compound; symmetry; system; method; remark; calculated E_gap [eV]; observed
rubidium hexafluoridobromate(V); R-3m; -; TPSSh; -; 4.99; -
NaRbS; P4/nmm; ε = +1% along [001], all other strain components zero; HSE06@PBE; -; 3.40; -
La4O12Ti3; R-3; -; AM05+U; -; 3.27; band gap 3.95 eV (powder, diffuse reflectance onset)
ZrNb3C2P2; P3m1; -; HSE; -; 0.00; -
CaGe2NiSi; I4mm; constrained to the CaPtSiGe2 lattice; HSE; -; 0.00; -
AgBrCl3Ga; P1; -2% [100] uniaxial strain; r²SCAN+D3(BJ); -; 3.66; -
Br4HgPbTl2; C2/m; biaxially strained by -2.25% in the (010) plane, cell otherwise fixed; HSE; -; 2.24; -
Pt3Se10SnZr; P3m1; -; optB88-vdW; -; 0.00; -
AlB3N3P; Cm; -; AM05; -; 0.52; -
C6H4ClNO2; P1; under 3 GPa pressure; r²SCANh; -; 3.76; -
cesium bisulfide; P21/m; (010) in-plane biaxial strain of -0.5%; r²SCAN; -; 3.68; -
F3TlZn; Pm-3m; -; M08-SO; -; 7.45; -
ordered Zr0.5Ti1.5Ge; I4mm; -; r²SCAN+SOC; -; 0.00; -
HfSe6Sn2; C2/m; -; optB88-vdW; doubtful: the gap is so narrow that the bands may be crossed or inverted; 0.10; -
AlAuTe2; I-42d; -; LDA; doubtful: the gap is so narrow that the bands may be crossed or inverted; 0.09; -
InGa2Se2; R3m; -; r²SCAN; -; 0.00; -
F6PbTi; Fm-3m; constrained to the CaTiF6 lattice; HSE; -; 4.46; -
Ca2MgS3; Immm; -; HSE; -; 3.62; -
ordered MgSe0.25Te0.75; Cmmm; -; HSE; -; 0.93; -
Au2BaLaSn2; P-3m1; +1% [0001] uniaxial strain; mTASK; -; 0.00; -
MgS6Sr5; C2/m; -2.4% [010] uniaxial strain; HSE; -; 3.42; -
Al2As2InN; I-4m2; -; GGA-PBEsol; -; 0.00; -
thallous chloroplatinate; Fm-3m; -; GGA-PBEsol; -; 1.45; -
Hf2Se3Te; Cm; at 4 GPa; r²SCAN-L; -; 0.00; -